Calculated properties

hybrid DFT (HSE06) run on S6Sn2Ti, two-dimensional (2D) nanosheet finished: ionization potential (IP) = 7.4 eV
DFT (r2SCAN) run on (101)-oriented tetragonal BaCl4Pb surface (P4/mmm), 4.1 Å slab finished: ionization potential (IP) = 7.2 eV
HSE12s run on SSeSnZn, two-dimensional (2D) nanosheet (remark: doubtful) finished: ionization potential (IP) = 6.2 eV
hybrid DFT (HSE06) run on (11-20)-oriented trigonal BiGeNaTe3 surface (P3m1), 8.6 Å slab finished: ionization potential (IP) = 4.8 eV
SCAN+rVV10 run on (110)-oriented orthorhombic ordered AlP0.5Sb0.5 surface (Pmc2_1), 10.6 Å slab finished: ionization potential (IP) = 5.5 eV
r2SCAN+D4 run on (11-20)-oriented B4 MgS surface, 10.1 Å slab finished: ionization potential (IP) = 6.7 eV
DFT-PBEsol run on (111)-oriented cubic Ba2H6Os surface (Fm-3m), 18.4 Å slab finished: ionization potential (IP) = 2.7 eV
DFT (r2SCAN) run on (010)-oriented monoclinic Cd2HgSe2Te surface (Cm), 8.8 Å slab finished: ionization potential (IP) = 5.7 eV
hybrid DFT (HSE06) run on (11-20)-oriented monoclinic BeS2Zn surface (Cm), 7.2 Å slab finished: ionization potential (IP) = 7.0 eV
DFT-PBEsol run on BiSb2ScSe6, two-dimensional (2D) nanosheet (remark: doubtful) finished: ionization potential (IP) = 5.2 eV
DFT (r2SCAN) run on (11-20)-oriented rhombohedral Cl6NaTl2Y surface (R-3), 15.0 Å slab finished: ionization potential (IP) = 7.1 eV
optB88-vdW run on (110)-oriented orthorhombic Cu2HgS4Sn surface (Pmn2_1), 10.1 Å slab finished: ionization potential (IP) = 5.2 eV
TASK run on (010)-oriented orthorhombic KLi2Sb surface (Pmmn), 14.0 Å slab finished: ionization potential (IP) = 2.9 eV
DFT (LDA) run on (010)-oriented monoclinic ordered In0.5Al0.5Se surface (Cc), 13.0 Å slab finished: ionization potential (IP) = 5.1 eV
MGGAC run on InGaAs2 (Pmc21), (010) surface, 14.4 Å film finished: ionization potential (IP) = 5.4 eV
hybrid DFT (HSE06) run on CdS (P42/mnm), (001) surface, 10.4 Å film finished: ionization potential (IP) = 6.5 eV [observed: CdS (P63mc): ionisation energy 7.26 eV (photoemission)]
HISS run on GaAlS3 (Pnma), (010) surface, 7.1 Å film finished: ionization potential (IP) = 7.8 eV
HSEsol run on (100)-oriented monoclinic FSeZn surface (C2), 6.8 Å slab finished: ionization potential (IP) = 7.1 eV
DFT (LDA) run on epsilon-InSe (P-6m2), two-dimensional (2D) nanosheet, 3 monolayers finished: ionization potential (IP) = 5.6 eV
r2SCAN+rVV10 run on (010)-oriented marcasite-type OsTe2 surface, 12.8 Å slab finished: ionization potential (IP) = 4.9 eV
hybrid DFT (HSE06) run on (0001)-oriented hexagonal AsFr3 surface (P6_3/mmc), 5.7 Å slab finished: ionization potential (IP) = 1.9 eV
DFT-PBEsol run on (100)-oriented orthorhombic ordered Cd0.4Zn0.6S0.6Se0.4 surface (Imm2), 4.0 Å slab finished: ionization potential (IP) = 5.8 eV
SCAN run on (11-20)-oriented trigonal AtCoO6Sr surface (P312), 5.2 Å slab finished: ionization potential (IP) = 6.0 eV
DFT-PBEsol run on (100)-oriented tetragonal Ba2I2MgS2 surface (I4/mmm), 9.9 Å slab finished: ionization potential (IP) = 5.0 eV
DFT (LDA) run on monoclinic BrRhTe (C2/m), two-dimensional (2D) nanosheet, 1-layer-thick film finished: ionization potential (IP) = 5.5 eV
hybrid DFT (HSE06) run on (100)-oriented tetragonal KNaNbO5Sm surface (P4/nmm), 5.6 Å slab finished: ionization potential (IP) = 5.9 eV
r2SCAN+D3(BJ)-ATM run on ScHfTaO6 (P42nm), (100) surface, 7.2 Å film finished: ionization potential (IP) = 7.9 eV
DFT (LDA) run on Hg2Zn3Se4Te (R3m), (010) surface, 8.4 Å film finished: ionization potential (IP) = 5.6 eV
PBEsol+D3 run on As2Se3, sheet finished: ionization potential (IP) = 5.4 eV
DFT (r2SCAN) run on (010)-oriented monoclinic ordered In0.5Al0.5P0.25Sb0.75 surface (Cm), 10.9 Å slab finished: ionization potential (IP) = 5.1 eV
DFT (r2SCAN) run on trigonal H6Li2O6Pt (P-3), two-dimensional (2D) nanosheet, 2 monolayers finished: ionization potential (IP) = 4.6 eV
hybrid DFT (HSE06) run on (001)-oriented scheelite-type O4ScV surface, 5.3 Å slab finished: ionization potential (IP) = 9.0 eV